Calculated properties

## Pd3P2S8 in P-3m1, no. 164
r2SCAN+D4 results
mean atomic volume: 23.1 A^3/atom
lab value: volume 22.54 Å³/atom (diffraction)

## CsCeCdSe3 in Cmcm, no. 63
DFT (LDA) results
spin magnetic moment of Ce: 0.94 Bohr magnetons

## braunite (Mn7SiO12)
HSE06+D3 results
remark: D3 may have made this false
calculated min. direct gap: 1.88 eV

## cubic ZrO2 in Fm-3m, no. 225
DFT (r2SCAN) results
formation enthalpy: -3.69 eV atom⁻¹
lab value: ZrO2 (phase not stated): formation enthalpy -1100.6 kJ/mol (298 K)